formula & space group & case & theory & remark & result & lab value \\
\hline
GaAlFeMnF₁₀ & Cm, #8 & - & PBE+U & - & magnetic moment 0.64 μB/atom & - \\
Y2GaAlN4 & Cm & (010) surface, 7.0 Å film & HSE06@PBE & - & ionization potential 4.41 eV & - \\
ZnCdSe₂ (112̄0) & R3m, #160 & 8.3 Å thin film & DFT-PBEsol & - & surface energy 0.33 J/m2 & - \\
ScSb3SeTe5 & Cm & - & PBE+D3(BJ) & - & mean spacing of the layers 9.897 Å & - \\
IrRu₂HfO₈ & P2/m, #10 & N at the O position (next to 2 Ir and 1 Ru), dopant: N, 12.5% & DFT-PBE & - & lattice constant a 4.651 Å; lattice constant b 3.153 Å; lattice constant c 9.246 Å; mean distance from the doped site to its 3 nearest neighbours 1.930 Å; change in volume per atom 0.157 % & - \\
Al₂Pd & - & slab model of the (111) surface, thickness of about 14 Å, with substitution of the outermost Al by Cd & DFT-PBE & - & mean distance to the nearest neighbour 2.579 Å; height between the outermost atoms 12.77 Å; distance from a replaced site to the nearest atom of the rest of the film 2.752 Å & - \\
Ta₃W₂ & Fmmm, #69 & - & r2SCAN+D3(BJ)-ATM & - & density of states within about 0.4 eV of the Fermi level 0.844 states/eV per atom & - \\
AlN & - & 2D sheet & rSCAN & - & ionization potential 5.61 eV & - \\
W₂Ta₂GeSi₇ & Cm, #8 & Al at the Ge position, 1-in-4 replacement & DFT-PBEsol & - & density of states within about 0.4 eV of the Fermi level 0.246 states/eV per atom & - \\
W₃Ge₂Si₄ & C2/m, #12 & - & rev-vdW-DF2 & - & volume 14.4 Å³/atom & - \\
anatase-type SnO2 & I41/amd & Pd substituting for Sn, 1 in 10 & MACE-MPA-0 (machine-learned potential) & - & substitution energy 4.25 eV & - \\
CdAl2SnO6 & P-3m1 & neutral Li interstitial, 30-atom cell & rev-vdW-DF2 & - & calculated widest gap near the Fermi level 0.597 eV; calculated gap between filled and empty levels 0.000 eV & - \\
hexagonal FeGe & P6/mmm, #191 & - & DFT-PBE & - & density of states within about 0.2 eV of the Fermi level 0.787 states/eV per atom; spin polarisation near the Fermi level -49.56 %; largest spin moment on one atom 1.410 μB & ordered moment 1.6 μB (single crystal, for Fe, 4.2 K, single-crystal neutron diffraction) \\
AlBN2 & Cm & (010) surface, 4.0 Å film & DFT-PBEsol & - & calculated smallest direct gap 1.057 eV & - \\
Ge3Si2C3 & P3m1 & (11-20) surface, 8.2 Å film & DFT-PBEsol & - & density of states within about 0.2 eV of the Fermi level 0.274 states/eV per atom & - \\
Sn₄Cu₃Co (101̄0) & P3̄m1, #164 & 10.4 Å thin film & DFT-PBEsol & - & surface energy 1.13 J/m2 & - \\
FeAl & Pm-3m & (110) surface, 6.2 Å film & DFT-PBEsol & - & surface energy 2.39 J/m2 & - \\
NbYO₄ & P2/c, #13 & neutral interstitial Y, 24-atom cell, chemical potentials of the pure elements & r2SCAN+D3(BJ) & doubtful: it includes the strain energy of another functional's geometry & formation energy 3.07 eV & - \\
SnCdS₂ & R3m, #160 & 2D sheet, 2 monolayers & r2SCAN+D3(BJ) & - & mean distance to the nearest neighbour 2.540 Å; height between the outermost atoms 12.55 Å; mean spacing of the layers 7.733 Å & - \\
hexagonal GeO₂ & - & - & SevenNet-l3i5+D3(BJ) (machine-learned potential) & - & formation energy -1.65 eV/atom & formation enthalpy -558.35 kJ/mol, or -1.929 eV/atom (hexagonal, 298 K) \\
Fe (1 1 1) & Fm3̄m, #225 & 7.9 Å thin film & DFT-PBEsol & doubtful & mean distance to the nearest neighbour 2.333 Å; distance between the film's outermost nuclei 5.772 Å; shortest distance between two atoms 2.333 Å & - \\
Zn₃CdO₄ & Pm, #6 & Mg at the Zn position (site 1 of 3), 1-in-12 replacement & DFT-PBEsol & - & lattice constant a 5.358 Å; lattice constant b 3.295 Å; lattice constant c 5.797 Å; mean distance from the doped site to its 4 nearest neighbours 1.988 Å; change in volume per atom 0.117 % & - \\
Al₆Ni & R3̄m, #166 & - & DFT-r2SCAN & - & density of states within about 0.2 eV of the Fermi level 0.372 states/eV per atom & - \\
MnP-type PdSi (0 1 0) & - & 3.5 Å thin film & DFT-PBEsol & doubtful: it includes the strain energy of another functional's geometry & surface energy 1.58 J/m2 & - \\